{"compound": "ordered Sc₀.₆₂₅In₀.₂₅Ga₀.₁₂₅N", "space_group": "Cm, no. 8", "system": "+0.75% [100] uniaxial strain", "method": "GGA-PBEsol", "first-shell N bond distance (max.) [Å]": 2.345, "⟨ε_⊥⟩ [%]": -0.150}
{"compound": "V₃NiLi₂O₁₀", "space_group": "Pm, no. 6", "method": "PBE+U", "net spin moment [μB per atom]": 0.19}
{"compound": "SeBr", "space_group": "Aea2", "system": "at 4 GPa", "method": "rev-vdW-DF2", "first-shell Br bond distance (max.) [Å]": 2.550, "dilatation ΔV/V [%]": -15.25}
{"compound": "MoVS₃Se", "space_group": "P3m1, no. 156", "system": "at the lattice parameters of NbMoS₃Se", "method": "rev-vdW-DF2", "DOS near E_F (about ±0.2 eV) [states/eV per atom]": 0.267, "electron spin polarization in an energy window around E_F [%]": -40.34, "maximum local spin moment [μB]": 0.763}
{"compound": "ZrTaTi2Si4", "space_group": "Cmmm", "system": "-1.5% biaxial strain in the (001) plane", "method": "GGA-PBEsol", "volume [Å^3/atom]": 15.2}
{"compound": "MgCl2", "space_group": "Ibam", "method": "GGA-PBEsol", "hole effective mass (harmonic mean over directions) [mₑ]": 1.185}
{"compound": "Ag2Au7Sn2Bi", "space_group": "P3m1", "method": "GGA-PBE", "calculated energy gap [eV]": 0.00}
{"compound": "lanthanum tantalate (LaTaO₄)", "space_group": "P4̄m2, no. 115", "method": "GGA-PBE", "mass density [g/cm3]": 8.336, "average nearest-neighbor distance [Å]": 2.161, "a [Å]": 3.633, "unit-cell edge length c [Å]": 5.792, "average distance from the La site to its 4 nearest neighbors [Å]": 2.292}
{"compound": "Cu₃PtAs₂", "space_group": "P4̄m2, no. 115", "system": "+1.5% shear deformation between [001] and [110]", "method": "MACE-MPA-0 (machine-learned potential)", "strain energy E_s [meV atom⁻¹]": 0.021, "shear stress τ [GPa]": 0.028}
{"compound": "Sn9Si7", "space_group": "Cm", "method": "GGA-PBEsol", "volume [Å^3/atom]": 27.7}
{"compound": "Ba2ZnBi2", "space_group": "Ibam", "system": "+3% biaxial strain in the (010) plane", "method": "PBEsol+D3(BJ)", "strain energy E_s [meV atom⁻¹]": 16.91, "direction-averaged in-plane stress σ_ip (positive for tension) [GPa]": 2.389}
{"compound": "Cr₂Sc₆CN", "space_group": "Fm3̄m, no. 225", "method": "GGA-PBE", "C44 [GPa]": 57.30, "maximum local spin moment [μB]": 3.894}
{"compound": "ordered AlP₀.₅As₀.₅", "space_group": "R3m, no. 160", "method": "GFN1-xTB (tight binding)", "G_Hill [GPa]": 32.63, "Young's modulus (Voigt–Reuss–Hill average) [GPa]": 84.45, "C11 [GPa]": 120.0, "C12 [GPa]": 46.64, "C13 [GPa]": 38.24, "C33 [GPa]": 128.7}
{"compound": "TaNbSb2O10", "space_group": "Pm", "method": "PET-MAD-S 1.6 (machine-learned potential)", "remark": "without LO-TO splitting", "highest phonon wavenumber at q = 0 (without LO–TO splitting) [cm-1]": 984}
{"compound": "ordered WSe₀.₅Te₁.₅", "space_group": "P3m1, no. 156", "method": "rev-vdW-DF2", "a [Å]": 3.485, "unit-cell edge length c [Å]": 13.86, "mass density [g/cm3]": 9.443, "average nearest-neighbor distance [Å]": 2.681, "d_min(Se–first shell) [Å]": 2.574, "first-shell Se bond distance (max.) [Å]": 2.574}
{"compound": "SnHgS₃", "space_group": "R3̄, no. 148", "method": "PBE+D3", "CBM effective mass [mₑ]": 0.08}
{"compound": "Co4GeSi3", "space_group": "R3", "method": "LDA", "volume [Å^3/atom]": 10.7}
{"compound": "B2 GaNi", "space_group": "Pm3̄m, no. 221", "method": "r²SCAN", "volume [Å^3/atom]": 11.9, "measured": "volume = 12.09 Å³/atom (diffraction)"}
{"compound": "aluminum oxide (Al₂O₃)", "space_group": "R3m, no. 160", "system": "+1.5% (0001) biaxial strain", "method": "GGA-PBEsol", "remark": "without LO-TO splitting", "highest phonon wavenumber at q = 0 (without LO–TO splitting) [cm-1]": 780, "measured": "unstrained Al2O3 (corundum, R-3c): highest zone-centre phonon = 751 cm⁻¹ (ceramic, Raman backscattering)"}
{"compound": "Li4Mg", "space_group": "C2/m", "method": "GGA-PBEsol", "d_min(Li–first shell) [Å]": 2.787, "first-shell Li bond distance (max.) [Å]": 3.740}
{"compound": "AlInZn₃O₆", "space_group": "R3m, no. 160", "system": "-1% (0001) biaxial strain", "method": "PET-OMat-S (machine-learned potential)", "strain energy E_s [meV atom⁻¹]": 1.831, "direction-averaged in-plane stress σ_ip (positive for tension) [GPa]": -2.518}
{"compound": "Zr₄CP₄", "space_group": "I4/mmm, no. 139", "method": "GGA-PBEsol", "remark": "doubtful: the cell is unstable against strain in DFT", "C11 [GPa]": 110.8, "C12 [GPa]": 139.7, "C13 [GPa]": 69.31, "C33 [GPa]": 91.97, "C44 [GPa]": -4.74}
{"compound": "PdSr₂O₃", "space_group": "Immm, no. 71", "system": "+2% strain along [001], no Poisson relaxation", "method": "WC", "remark": "doubtful: the gap is so narrow that the bands may be crossed or inverted", "calculated energy gap [eV]": 0.04}
{"compound": "rhombohedral bismuth", "space_group": "R3̄m, no. 166", "method": "LDA", "bulk modulus [GPa]": 43, "measured": "bulk modulus = 31.5 GPa (298 K, isothermal)"}
{"compound": "CoRh", "space_group": "P3m1, no. 156", "method": "r²SCAN", "remark": "not the ground state", "net spin moment [μB per atom]": 1.32}
{"compound": "trimanganese tetraoxide (Mn₃O₄)", "space_group": "Fdd2, no. 43", "method": "LAK", "calculated energy gap [eV]": 1.19}
{"compound": "MnZnTe₂", "space_group": "Cm, no. 8", "method": "GGA-PBEsol", "mass density [g/cm3]": 5.454, "average nearest-neighbor distance [Å]": 2.631, "a [Å]": 7.379, "unit-cell parameter b [Å]": 4.334, "unit-cell edge length c [Å]": 7.558, "conventional-cell β [deg]": 108.9}
{"compound": "ordered Sc₀.₈Al₀.₂N", "space_group": "R3̄m, no. 166", "method": "LDA", "remark": "doubtful: it includes the strain energy of another functional's geometry", "formation enthalpy [eV atom⁻¹]": -2.14}
{"compound": "titanium orthosilicate (TiSiO₄)", "space_group": "Cmmm, no. 65", "method": "r²SCAN", "remark": "doubtful: two programs disagree under PBEsol", "lowest zone-centre optic mode frequency (negative when imaginary) [cm-1]": 153.6}
{"compound": "CuNiRu", "space_group": "I4mm, no. 107", "method": "GGA-PBEsol", "bulk modulus [GPa]": 231}
{"compound": "Si5C4Ge", "space_group": "Cm", "method": "GGA-PBE", "volume [Å^3/atom]": 12.5}
{"compound": "ZnSiN2", "space_group": "R3m", "system": "on the lattice of ZnGeN2", "method": "GGA-PBEsol", "calculated minimum direct band gap [eV]": 0.254}